Computed values

At the AM05 level, antiperovskite Ni3CdN shows a density of states within about 0.2 eV of the Fermi level of 0.648 states/eV per atom.
According to PBE, epsilon-zirconium dihydride (#139) has a density of states within about 0.2 eV of the Fermi level of 0.210 states/eV per atom, a mean Fermi velocity of 4.300 10⁵ m/s, a Drude plasma energy (mean over directions) of 3.584 eV, a Drude plasma energy (in the basal plane) of 3.523 eV, a Drude plasma energy (along c) of 3.703 eV and a resistivity times mean free path, ρλ (mean over directions) of 20.09 10⁻¹⁶ Ω m².
At the r2SCAN level, HfZrTi2N4 (#123) shows a density of states within about 0.2 eV of the Fermi level of 0.404 states/eV per atom.
At the r²SCAN+rVV10 level, YCo2Si2 (#139) shows a density of states within about 0.2 eV of the Fermi level of 0.458 states/eV per atom.
At the PBEsol level, ZrHfN2 (#187) shows a density of states within about 0.2 eV of the Fermi level of 0.259 states/eV per atom, a shear modulus (Hill average) of 162.6 GPa, a Young's modulus (Hill average) of 406.7 GPa, an elastic constant C11 of 523.8 GPa, an elastic constant C12 of 151.1 GPa and an elastic constant C13 of 134.3 GPa.
At the PBEsol level, Hf2CuAl (I4/mmm) (on the lattice of Ti2CuAl) shows a density of states within about 0.2 eV of the Fermi level of 0.736 states/eV per atom, a mean Fermi velocity of 4.859 10⁵ m/s, a Drude plasma energy (mean over directions) of 6.166 eV, a Drude plasma energy (in the basal plane) of 6.879 eV, a Drude plasma energy (along c) of 4.406 eV and a resistivity times mean free path, ρλ (mean over directions) of 7.604 10⁻¹⁶ Ω m².
According to PBE, CoAgAl3 (#156) has a density of states within about 0.2 eV of the Fermi level of 0.265 states/eV per atom.
According to r2SCAN, Ta2Si (I4/mcm) (+3% biaxial strain in the (110) plane) has a density of states within about 0.2 eV of the Fermi level of 0.533 states/eV per atom, a Drude plasma energy (mean over directions) of 3.627 eV, a resistivity times mean free path, ρλ (mean over directions) of 15.64 10⁻¹⁶ Ω m², an energy relative to the unstrained cell of 37.15 meV/atom and a mean in-plane stress, positive in tension of 11.66 GPa.
According to PBEsol, Pt (Fm-3m) (+4.5% uniaxial strain along [110]) has a density of states within about 0.2 eV of the Fermi level of 1.643 states/eV per atom, a mean Fermi velocity of 4.543 10⁵ m/s, a Drude plasma energy (mean over directions) of 8.975 eV, a resistivity times mean free path, ρλ (mean over directions) of 3.637 10⁻¹⁶ Ω m², an energy relative to the unstrained cell of 9.506 meV/atom and a uniaxial stress, positive in tension of 3.382 GPa. As measured, unstrained Pt (Fm-3m) has a plasma energy of 5.1 eV.
According to PBE, WIrGe2 (#225) has a density of states within about 0.2 eV of the Fermi level of 0.566 states/eV per atom, a mean Fermi velocity of 4.963 10⁵ m/s, a Drude plasma energy (mean over directions) of 5.625 eV and a resistivity times mean free path, ρλ (mean over directions) of 9.690 10⁻¹⁶ Ω m².
According to RPBE, B2AlNP2 (#44) has a density of states within about 0.2 eV of the Fermi level of 0.126 states/eV per atom.
According to r2SCAN, CsCl-type titanium aluminide has a density of states within about 0.2 eV of the Fermi level of 0.935 states/eV per atom, a mean Fermi velocity of 3.192 10⁵ m/s, a Drude plasma energy (mean over directions) of 4.473 eV and a resistivity times mean free path, ρλ (mean over directions) of 8.993 10⁻¹⁶ Ω m².
According to LDA, BiGaN2 (P-4m2) has a density of states within about 0.2 eV of the Fermi level of 0.284 states/eV per atom and a mean Fermi velocity of 3.868 10⁵ m/s.
According to PBEsol, Ti3Ni2 (P-3m1) (on the lattice of Al3Ni2) has a density of states within about 0.2 eV of the Fermi level of 1.470 states/eV per atom, a spin polarisation near the Fermi level of -0.72 %, a largest spin moment on one atom of 0.304 μB, a Drude plasma energy (mean over directions) of 3.893 eV, a Drude plasma energy (in the basal plane) of 3.569 eV and a Drude plasma energy (along c) of 4.472 eV.
According to PBEsol, LaRu2P2 (#139) has a density of states within about 0.2 eV of the Fermi level of 0.494 states/eV per atom, a Drude plasma energy (mean over directions) of 4.465 eV, a Drude plasma energy (in the basal plane) of 3.729 eV, a Drude plasma energy (along c) of 5.657 eV, a resistivity times mean free path, ρλ (mean over directions) of 13.47 10⁻¹⁶ Ω m² and a resistivity times mean free path, ρλ (in the basal plane) of 19.51 10⁻¹⁶ Ω m².
At the revPBE level, beta-lithium aluminide (#227) (at 5 gigapascals) shows a density of states within about 0.2 eV of the Fermi level of 0.161 states/eV per atom and a mean Fermi velocity of 5.326 10⁵ m/s.
At the PBE level, NiCuAl2 (P4/mmm) (on the lattice of PtCuAl2) shows a density of states within about 0.2 eV of the Fermi level of 0.257 states/eV per atom, a mean Fermi velocity of 9.097 10⁵ m/s and a largest spin moment on one atom of 0.000 μB.
At the LDA level, Mo2SiP (#187) shows a density of states within about 0.2 eV of the Fermi level of 0.433 states/eV per atom and a mean Fermi velocity of 4.546 10⁵ m/s.
At the optB86b-vdW level, Hf2ZrTiN4 (#139) shows a density of states within about 0.2 eV of the Fermi level of 0.362 states/eV per atom.
At the PBEsol level, Au2CuAl (I-4m2) shows a density of states within about 0.2 eV of the Fermi level of 0.244 states/eV per atom, a shear modulus (Hill average) of 30.48 GPa, a Young's modulus (Hill average) of 86.00 GPa, an elastic constant C11 of 184.3 GPa, an elastic constant C12 of 175.3 GPa and an elastic constant C13 of 126.5 GPa.
At the PBE level, NbHfCN (#123) shows a density of states within about 0.2 eV of the Fermi level of 0.353 states/eV per atom and a mean Fermi velocity of 7.936 10⁵ m/s.
According to LDA, Nb (Im-3m) (at 15 GPa) has a density of states within about 0.2 eV of the Fermi level of 1.354 states/eV per atom, a mean Fermi velocity of 6.151 10⁵ m/s, a Drude plasma energy (mean over directions) of 10.18 eV and a resistivity times mean free path, ρλ (mean over directions) of 3.595 10⁻¹⁶ Ω m². In experiments on Nb (Im-3m) at ambient pressure, the plasma energy is 7.91 eV (from infrared Drude fit, optical) and the product of resistivity and mean free path is 3.7 10⁻¹⁶ Ω m² (the empirical constant of Goodman and Kuhn).
According to PW91, Ti2CS (#194) has a density of states within about 0.2 eV of the Fermi level of 0.267 states/eV per atom.
At the r2SCAN level, W3Nb (#221) shows a density of states within about 0.2 eV of the Fermi level of 1.396 states/eV per atom and a mean Fermi velocity of 3.514 10⁵ m/s.
According to PBE, HfTiN2 (#160) has a density of states within about 0.2 eV of the Fermi level of 0.399 states/eV per atom and a mean Fermi velocity of 4.613 10⁵ m/s.
At the PBEsol level, NaCl-type scandium monoselenide shows a density of states within about 0.2 eV of the Fermi level of 0.591 states/eV per atom, a mean Fermi velocity of 6.695 10⁵ m/s, a Drude plasma energy (mean over directions) of 6.088 eV and a resistivity times mean free path, ρλ (mean over directions) of 9.444 10⁻¹⁶ Ω m².
At the revPBE level, α-Ti (P63/mmc) (+3% biaxial strain in the (0001) plane, other dimensions held) shows a density of states within about 0.2 eV of the Fermi level of 1.101 states/eV per atom and a mean Fermi velocity of 2.714 10⁵ m/s.
At the r2SCAN level, Co2ZrSi2 (#139) shows a density of states within about 0.2 eV of the Fermi level of 0.448 states/eV per atom.
According to PBEsol, LuNi2Si2 (#139) has a density of states within about 0.2 eV of the Fermi level of 0.620 states/eV per atom, a shear modulus (Hill average) of 72.88 GPa, a Young's modulus (Hill average) of 188.8 GPa, an elastic constant C11 of 244.5 GPa, an elastic constant C12 of 79.31 GPa and an elastic constant C13 of 122.2 GPa.
At the revPBE level, Ag2CuTi (#156) shows a density of states within about 0.2 eV of the Fermi level of 0.560 states/eV per atom and a mean Fermi velocity of 4.506 10⁵ m/s.
According to r²SCAN+SOC, TiMoC (#160) (in the TiTaC lattice) has a density of states within about 0.2 eV of the Fermi level of 0.672 states/eV per atom and a mean Fermi velocity of 2.479 10⁵ m/s.
According to PBEsol, HfRuNiSi2 (#119) has a density of states within about 0.2 eV of the Fermi level of 0.456 states/eV per atom, a shear modulus (Hill average) of 94.50 GPa, a Young's modulus (Hill average) of 245.5 GPa, an elastic constant C11 of 294.7 GPa, an elastic constant C12 of 158.3 GPa and an elastic constant C13 of 145.2 GPa.